Simulation summary

formula; space group; system; method; remark; result; expt.
orthorhombic Zr2TiIr2In3; Amm2; -; optB86b-vdW; doubtful; density of states within about 0.2 eV of the Fermi level 0.374 states/eV per atom; -
K4ZnSb2; R-3m; -2% biaxial strain in the (10-10) plane; r2SCAN+D4; -; volume 41 Å³ per atom; -
Mg2GeO4; Imma; -; rigid-ion Morse (force field); -; volume 11 Å³ per atom; Mg2GeO4 (Fd-3m): volume = 10.01 Å³/atom (diffraction)
orthorhombic Sc4AlN5; Immm; -; OFR2; doubtful: it includes the strain energy of another functional's geometry; formation energy -2.0 eV per atom; -
orthorhombic Mg2HgZnTe2S2; Fmm2; -; DFT-PBEsol; -; "shear modulus (Hill average) 16.57 GPa; Young's modulus (Hill average) 44.58 GPa; highest zone-centre vibration of the computed cell 335.8 cm⁻¹; energy of mixing from Mg2HgZnS4 and Mg2HgZnTe4 in the I-42m structure 37.93 meV/atom; Poisson's ratio (Hill average) 0.345; longitudinal speed of sound in a polycrystal 3.783 km/s"; -
tetragonal K3Au2I; P4/mmm; -; DFT-PBEsol; doubtful: the gap is so narrow that the bands may be crossed or inverted; calculated band gap 0.1 eV; -
rhombohedral HgZn4Se3Te2; R3m; -; DFT-r2SCAN; -; "density 6.044 g/cm³; mean distance to the nearest neighbour 2.522 Å; lattice constant a 4.187 Å; lattice constant c 51.79 Å; mean distance from the Hg site to its 4 nearest neighbours 2.768 Å"; -
orthorhombic Cs4Zn2SnSi; Amm2; -; DFT-PBEsol; -; mean electron effective mass 0.39 electron masses; -
monoclinic Au2SiSe3; Cc; -; AM05; -; hole mass (harmonic mean over directions) 0.672 m_e; -
tetragonal LiLuOS; P4/nmm; -; PET-MAD-S 1.6+D3(BJ) (machine-learned potential); -; "shear modulus (Hill average) 40.24 GPa; Young's modulus (Hill average) 102.7 GPa; elastic constant C11 190.9 GPa; elastic constant C12 36.45 GPa; elastic constant C13 28.72 GPa; elastic constant C33 132.0 GPa"; -
tetragonal BaRuIrGe2; I-4m2; -; DFT-r2SCAN; -; resistivity at 300 K 24 μΩ cm; -
orthorhombic Re4CoNiSn6; Immm; -; DFT-HSE06; -; "density of states within about 0.4 eV of the Fermi level 0.298 states/eV per atom; highest zone-centre vibration of the computed cell 233.8 cm⁻¹"; -
monoclinic In2Sc3N5; C2/m; -; r2SCAN+D3(BJ); -; calculated band gap 1.6 eV; -
monoclinic Hf4NbVC6; C2/m; -; DFT-r2SCAN; -; "density 11.02 g/cm³; mean distance to the nearest neighbour 2.243 Å; lattice constant a 16.66 Å; lattice constant b 3.210 Å; lattice constant c 5.556 Å; β of the conventional cell 109.4 °"; -
hexagonal AgTaCu2; P-6m2; -; DFT-PBEsol; -; "elastic constant C13 98.24 GPa; elastic constant C33 241.2 GPa; elastic constant C44 42.00 GPa; Drude plasma energy (mean over directions) 5.928 eV; Drude plasma energy (in the basal plane) 6.464 eV; Drude plasma energy (along c) 4.675 eV"; -
tetragonal Ag3Cu; P4/mmm; -; DFT-r2SCAN; -; bulk modulus 113 GPa; -
Sr2ZnCd3Al2Si2; C2; -; DFT-PBEsol; -; calculated band gap 0.0 eV; -
InScAl3N5; R3m; -; PET-MAD-S 1.6 (machine-learned potential); -; lowest optical phonon at the zone centre (negative if imaginary) 75.81 cm⁻¹; -
triclinic ScAsS4; P-1; -; HSE06+D3(BJ); -; volume 21 Å³ per atom; -
ZrSi2-type hafnium digermanide; -; ε_biax = -3% in the (010) plane; vdW-DF3-opt1; -; "density of states within about 0.2 eV of the Fermi level 0.297 states/eV per atom; energy relative to the unstrained cell 26.74 meV/atom; mean in-plane stress, positive in tension -8.258 GPa"; -
rhombohedral BaHfAs2; R-3m; -; rev-vdW-DF2; -; "elastic constant C13 47.56 GPa; elastic constant C33 123.3 GPa; elastic constant C44 55.20 GPa; Poisson's ratio (Hill average) 0.247; longitudinal speed of sound in a polycrystal 4.101 km/s; transverse speed of sound in a polycrystal 2.376 km/s"; -
hexagonal plutonium(III) chloride; P6_3/m; ε_biax = +3% in the (0001) plane; SOGGA; -; volume 24 Å³ per atom; unstrained PuCl3 (P63/m): volume = 24.99 Å³/atom (diffraction)
orthorhombic YSn; Cmcm; -; DFT-HSE06; -; lowest optical phonon at the zone centre (negative if imaginary) 72.77 cm⁻¹; -
trigonal zinc monoxide; P3m1; ε_biax = +1.2% in the (0001) plane; DFT-HSE06; -; "calculated smallest direct gap 2.400 eV; energy relative to the unstrained cell 2.680 meV/atom; mean in-plane stress, positive in tension 2.983 GPa"; unstrained ZnO (P63mc): band gap = 3.37 eV (powder, 10 K, photoluminescence)
cubic LiYPtSi; F-43m; -; vdW-DF-cx; -; lowest optical phonon at the zone centre (negative if imaginary) 146.6 cm⁻¹; -
monoclinic V3S5Se; Cm; -; optB88-vdW; doubtful: it includes the strain energy of another functional's geometry; formation energy -1.1 eV per atom; -
rhombohedral W3Fe; R-3m; -; DFT-PBEsol; -; formation energy 0.2 eV per atom; -
Co3Si; P63/mmc; +1% biaxial strain in the (10-10) plane; TM; -; calculated band gap 0.0 eV; unstrained Co3Si (phase not stated): band gap = 0 eV (metallic, no gap)
monoclinic Sr2In2O2Te3; C2/m; keeping the Sr2Bi2O2Te3 lattice; DFT-PBEsol; -; lowest optical phonon at the zone centre (negative if imaginary) -34.40 cm⁻¹; -
tetragonal CsMg4P2As; P4/mmm; -; PET-MAD-S 1.6 (machine-learned potential); -; "lowest optical phonon at the zone centre (negative if imaginary) 38.79 cm⁻¹; mean lattice thermal conductivity at 300 K 2.672 W/(m K); lattice thermal conductivity across the c axis at 300 K 3.659 W/(m K); lattice thermal conductivity along the c axis at 300 K 0.698 W/(m K); mean lattice thermal conductivity at 300 K with a single isotope of each element 2.728 W/(m K)"; -
α-quartz GeO2; P3121; -1.6% uniaxial strain along [1-100]; rigid-ion Morse (force field); -; volume 16 Å³ per atom; unstrained GeO2 (P3121): volume = 13.54 Å³/atom (298 K, diffraction)
cubic manganese gallium nitride; Pm-3m; -; BEEF-vdW; doubtful: the cells may be in different spin or electronic states, so their differences needn't come from the stated change; volume 11 Å³ per atom; volume = 11.85 Å³/atom (diffraction)